Computed values

When orthorhombic Sr2ScNbO6 in Amm2 is calculated with PBEsol0, the calculated band gap is 3.62 eV.
We ran SevenNet-l3i5 (machine-learned potential) on hexagonal Mn3Ni3SbP2 in P-6 and found that its formation enthalpy is -0.41 eV atom⁻¹.
When tetragonal SrPbSn2O6 in P4/mmm is calculated with DFT (PBE), the average volume per atom is 14.0 Å³/atom.
We ran r²SCAN0 on tetragonal ZrSe2 in P42/nmc and found that its calculated band gap is 1.94 eV. As measured, ZrSe2 (1T, P-3m1) has a band gap of 1.2 eV.
We ran HSE06 hybrid DFT on a sheet of AgCrP2Se6 (+2.4% uniaxial strain in its plane, at right angles to a shortest lattice vector) and found that its electron affinity (EA) is 4.30 eV.
We ran DFT-LDA on cubic LiMo2O4 in Fd-3m and found that its calculated band gap is 0.00 eV.
We ran PET-OMat-S (machine-learned potential) on monoclinic In2Ga3AlAs6 in Cm (-1% [100] uniaxial strain) and found that its average volume per atom is 25.5 Å³/atom.
When rhombohedral HgSnSiO in R3m is calculated with r2SCAN meta-GGA, the average volume per atom is 23.1 Å³/atom.
When CsAuSe in Cmcm (+2.25% biaxial strain in the (001) plane, other dimensions held) is calculated with r2SCAN meta-GGA, the calculated band gap is 2.04 eV.
When CdMnS2 in I-42d is calculated with SevenNet-0 (machine-learned potential), the average volume per atom is 23.9 Å³/atom.
We ran DFT (PBEsol) on orthorhombic Hf3MoN4 in Cmmm (remark: without LO-TO splitting) and found that its highest phonon wavenumber at q = 0 (without LO–TO splitting) is 562 cm^-1.
When orthorhombic BaSrTi2O6 in Amm2 (using the BaSrZr2O6 cell parameters) is calculated with DFT (PBEsol), the calculated band gap is 2.42 eV. Measurements on Ba0.5Sr0.5TiO3 (alloy, Pm-3m) find an optical gap of 3.2 eV (film, spin-coated at 8000 rpm on Si(100), annealed 850 C, reflectance Tauc plot).
When cubic InP in F-43m (-0.5% [110] uniaxial strain) is calculated with SevenNet-0+D3(BJ) (machine-learned potential), the average volume per atom is 25.5 Å³/atom. Experimentally, unstrained InP (F-43m) has a volume of 25.41 Å³/atom (diffraction).
When wurtzite InAs in P63mc is calculated with GFN1-xTB (tight binding) (remark: without LO-TO splitting), the highest phonon wavenumber at q = 0 (without LO–TO splitting) is 232 cm^-1. As measured, InAs (P63mc) has a highest zone-centre phonon of 217.2 cm⁻¹ (nanostructure, 78 K, Raman scattering).
We ran DFT (PBEsol) on orthorhombic V2Mo2Ge3Si5 in Amm2 and found that its mean density of states in a window of roughly ±0.4 eV centred on EF is 0.355 states/eV per atom.
When hexagonal TiSiC2 in P63mc is calculated with MACE-MPA-0 (machine-learned potential), the min. optical phonon freq. at Γ (imag. as negative) is 97.35 cm^-1.
We ran bond-order (force field) on wurtzite GaAs (uniaxial strain ∥ [11-20]: -2.25%, transverse dimensions constant) and found that its E_strain is 4.858 meV atom⁻¹ and its axial stress under uniaxial loading (tensile positive) is -3.083 GPa.
When tetragonal Sn2ZrTiO6 in P4mm is calculated with rSCAN, the reciprocal of the direction-averaged inverse hole effective mass is 0.502 m₀.
We ran DFT (PBEsol) on orthorhombic Au2S3 in Fdd2 and found that its formation enthalpy is 0.02 eV atom⁻¹.
When SnSi4CGe4 in Cm (+1.6% biaxial strain in the (001) plane) is calculated with r2SCAN meta-GGA, the calculated band gap is 0.00 eV.
We ran DFT (PBEsol) on RhSbO4 in I41md and found that its average volume per atom is 11.2 Å³/atom.
When an atomically thin sheet of ordered CdS0.5Se0.5 is calculated with DFT-LDA (remark: doubtful: the gap is so narrow that the bands may be crossed or inverted), the calculated band gap is 0.11 eV.
When orthorhombic Mn5Au4Si6 in Immm is calculated with DFT (PBE), the calculated E_CBM − E_VBM over the mesh k-points only (may exceed the true Eg, taken as 0 if below 0.1 eV) is 0.00 eV.
When MgZn2SSe2 in P3m1 is calculated with GW (G0W0@PBE), the calculated band gap is 2.72 eV.
When monoclinic ordered Hf0.5Ti0.5O2 in C2/m is calculated with DFT (PBEsol) (remark: without LO-TO splitting), the highest phonon wavenumber at q = 0 (without LO–TO splitting) is 803 cm^-1.
We ran r²SCAN+rVV10 on tetragonal Ga4PBi2Sb in I-42m (+4.5% [001] uniaxial strain) and found that its average volume per atom is 28.0 Å³/atom.
We ran r²SCAN+D3(BJ) on a sheet of SnCdSe2 (+3% uniaxial strain along a shortest lattice vector, other dimensions held) (remark: doubtful) and found that its electron affinity (EA) is 4.16 eV.
We ran DFT (PBEsol) on tetragonal BaSe3 in P-421m (under biaxial strain of +0.75% in the (001) plane) (remark: without LO-TO splitting) and found that its highest phonon wavenumber at q = 0 (without LO–TO splitting) is 241 cm^-1.
We ran DFT (PBE) on monoclinic KYAg8 in C2/m (-4.5% biaxial strain in (001), no Poisson relaxation) (remark: doubtful) and found that its E_strain is 41.71 meV atom⁻¹.
We ran B3PW91 on α-CsCl (under biaxial strain of +0.75% in the (111) plane) and found that its calculated band gap is 7.07 eV. In the lab, unstrained CsCl (CsCl type, Pm-3m) shows a band gap of 8.3 eV (mostly low-temperature values).
When orthorhombic ordered Sn0.25Ge0.75O2 in Immm (+1.6% [010] uniaxial strain) is calculated with PBE+D3(BJ), the me* is 0.20 m₀.
We ran DFT (PBE) on rhombohedral NaNbO3 in R3m (under biaxial strain of +0.8% in the (0001) plane) and found that its E_strain is 1.207 meV atom⁻¹ and its avg. in-plane stress (+ = tension) is 1.977 GPa.